First-principles data

## MnCoAs4 (P2/m), -1% isotropic strain within the (001) plane
SevenNet-0 (machine-learned potential) results
energy relative to the unstrained cell: 1.530 meV/atom
mean in-plane stress, positive in tension: -1.528 GPa

## stishovite (SiO2) (P42/mnm)
GGA-PBEsol results
remark: doubtful: it includes the strain energy of another functional's geometry
formation energy: -2.72 eV per atom
measured: formation enthalpy -874.4 kJ/mol (stishovite, 298 K)

## Cs2HfCl6 (Fm-3m)
HSE03 results
calculated smallest direct gap: 5.360 eV
measured: optical gap 5.6 eV (powder, photoluminescence excitation maximum of the intrinsic 375 nm emission)

## CrMnPBi (P3m1)
PET-OMat-S (machine-learned potential) results
remark: without LO-TO splitting
highest zone-center phonon frequency: 327 cm⁻¹